Calculated properties

At the r2SCAN level, Mn3 Nb1 Ti2 in No. 123 (uniaxial strain ε = -2.25% along [001]) (remark: doubtful: two programs disagree under PBEsol) shows a refractive index at 589 nm of 5.056 and an extinction coefficient at 589 nm of 3.221. At the PBEsol level, B3 Mo1 V1 in No. 12 shows a volume of 8.7 Å³ per atom. At the LDA level, Pb2 V1 in No. 180 (remark: not the ground state; doubtful: it includes the strain energy of another functional's geometry) shows a formation energy of 0.60 eV per atom. At the HSE06+D3(BJ) level, C6H13ClN2 in Cmc21 (at 3 GPa) shows a calculated smallest direct gap of 6.321 eV. At the M05-2X level, Mg1 S2 Zn1 in No. 26 (uniaxial strain ε = -3.6% along [010]) shows a calculated band gap of 5.98 eV. According to HSE06, Bi1 O3 Sc1 in No. 2 has a calculated band gap of 3.70 eV. According to PBEsol, Ir1 Mg2 Rh1 Zn4 in No. 38 has a formation energy of -0.22 eV per atom. Experimentally, Ba2 Bi1 Nb1 O6 (double perovskite, R-3) has a smallest direct gap of 3.24 eV (film, UV-vis transmission and reflection). At the DD-RSH-CAM level, Ba2 Bi1 Nb1 O6 in No. 12 shows a calculated smallest direct gap of 3.742 eV. According to r2SCAN, Al4 Co2 Ni1 Ru1 in No. 123 ((100) biaxial strain, ε = +2.4%) has a density of states within about 0.2 eV of the Fermi level of 0.304 states/eV per atom, a spin polarisation near the Fermi level of 12.99 % and a largest spin moment on one atom of 0.728 μB. At the AM05 level, Pb4 S1 Se1 Te2 in No. 12 shows a volume of 30.7 Å³ per atom. At the r2SCAN level, Co1 Rh1 Ru1 in No. 25 shows a density of 11.18 g/cm³, a mean distance to the nearest neighbour of 2.598 Å, a lattice constant a of 2.673 Å, a lattice constant b of 3.673 Å, a lattice constant c of 7.956 Å and a mean distance from the Rh site to its 12 nearest neighbours of 2.643 Å. In experiments on SiO2 (P63/mmc), the refractive index is 1.47 (tridymite, high-temperature polymorph). In experiments on SiO2 (α-quartz, P3121), the exciton binding energy is 0.6 eV (single crystal, approximate, absorption edge minus first exciton peak). According to HSE06+BSE, beta-tridymite silica has a binding energy of the lowest direct exciton of 1.378 eV and a refractive index at 589 nm with excitons of 1.496. According to PBEsol, ScTa2Al4 in I4/mmm has a volume of 17.4 Å³ per atom. According to HSE06+D3, CSe2 in Pbcn (remark: doubtful) has an electron effective mass of 1.25 electron masses. At the PBEsol level, Au1 Cu1 In4 Sr2 in No. 38 shows a formation energy of -0.44 eV per atom. At the r2SCAN level, As1 Ge2 Mg2 P3 in No. 6 (P1 site ordering, fraction of unlike pairs = 58%) shows an energy relative to the C2 order of 80.37 meV/atom. At the r²SCAN+D3(BJ) level, Pt4 S5 Se1 Te2 in No. 1 shows a formation energy of -0.45 eV per atom. At the PBEsol level, N7 Ti2 W3 Zr2 in No. 160 (lattice parameters set to Zr₂Ti₂Cr₃N₇ values) shows a mean distance to the nearest neighbour of 2.106 Å and a mean distance from the W site to its 6 nearest neighbours of 2.118 Å. At the HSE06+D3(BJ) level, C₂₆H₂₈N₄O₂ in No. 14 (at 1 GPa) shows a calculated band gap of 2.69 eV. According to r2SCAN, a sheet of VCl3 has a largest spin moment on one atom of 1.872 μB. At the r²SCAN+D3(BJ) level, S4 Te2 Ti2 V1 in No. 156 (lattice parameters set to W₂VS₄Te₂ values) shows a magnetic moment of 0.12 μB per atom. According to PBEsol, Bi1 O6 Sb1 Sr2 in No. 12 has a density of 6.788 g/cm³, a mean distance to the nearest neighbour of 2.135 Å, a lattice constant a of 10.13 Å, a lattice constant b of 5.907 Å, a lattice constant c of 5.968 Å and a β of the conventional cell of 124.4 °. According to r²SCAN+D3(BJ), CH₃N₃O₂Se in No. 2 (at 4 GPa) has a longest distance from N to its first shell of neighbours of 1.228 Å and a change in volume of -14.25 %. According to r2SCAN, N2 O1 Ta1 Y1 in No. 14 (remark: doubtful) has a hole mass (harmonic mean over directions) of 2.280 m_e. According to r2SCAN, Bi2RuAlO6 in R-3m has a density of states within about 0.2 eV of the Fermi level of 0.286 states/eV per atom, a spin polarisation near the Fermi level of -99.99 % and a largest spin moment on one atom of 0.787 μB. According to HSE06, Cd5 Hf5 Mn1 Zr1 in No. 44 has a density of states within about 0.4 eV of the Fermi level of 0.418 states/eV per atom. At the EAM (force field) level, Fe2 Ni1 Pd8 in No. 12 shows a volume of 13.9 Å³ per atom. According to PBEsol, NbNi2Rh3Al2 in P3m1 has a formation energy of -0.44 eV per atom. At the HSE06+BSE level, silver tetracyanoborate in No. 215 shows a binding energy of the lowest direct exciton of 1.853 eV, an energy of the lowest bright exciton of 4.406 eV and a refractive index at 589 nm with excitons of 1.666. According to rev-vdW-DF2, Hf1 Se6 Ti1 Zr1 in No. 8 has a density of states within about 0.2 eV of the Fermi level of 0.163 states/eV per atom. According to r2SCAN, Al1 As5 B1 Ga3 in No. 160 has a calculated band gap of 0.28 eV. At the r2SCAN level, La1 O1 S1 in No. 64 shows an onset of strong absorption (10 per μm) of 3.717 eV, a reflectance at 589 nm of 18.05 %, a refractive index at 589 nm of 2.478, an extinction coefficient at 589 nm of 0.000, a refractive index at 193 nm of 2.278 and an extinction coefficient at 193 nm of 1.223.